| compound | space group | system | functional | electron affinity (EA) [eV] | measured |
|---|---|---|---|---|---|
| BiScO4(0 0 1) surface | P2/c | 8.0 Å thick film | GGA-PBEsol | 6.37 | - |
| cadmium oxide | - | (101)-oriented film, thickness of about 10 Å, with substitution of the outermost Cd by Zn | HISS | 4.29 | - |
| lutetium pyrosilicate(0 1 0) surface | P21/c | 10.6 Å thick film | r²SCAN | 2.36 | - |
| β-indium monoselenide | - | 2D slab, 1-layer | LDA | 4.50 | InSe (layered, R3m): electron affinity 4.45 eV (few layers) |
| yttrium niobate(0 1 0) surface | P2/c | 5.4 Å thick film | BEEF-vdW | 3.27 | - |
| RbLiZnO2 | I-4m2 | (100) surface, 7.0 Å film | PBEsol+D3(BJ) | 2.58 | - |
| ZnKP(11-20) surface | P63/mmc | 6.1 Å thick film | GAM | 2.81 | - |
| AgNaF2(1 0 0) surface | C2/m | 10.9 Å thick film | HSE06 | 3.18 | - |
| MgBa2F6(10-10) surface | P-3m1 | 9.9 Å thick film | HSE06 | 0.54 | - |
| GaInNAs(11-20) surface | R3m | 5.6 Å thick film | r²SCAN | 4.56 | - |
| Rb3HCl2 | - | (11-20) film, about 9 Å thick ({110} on the underlying cubic axes), with Cs for the outermost Rb | GAM | 0.99 | - |
| Cd3Mg2Se2Te3(1 0 0) surface | I-4m2 | 4.5 Å thick film | HSE06 | 3.47 | - |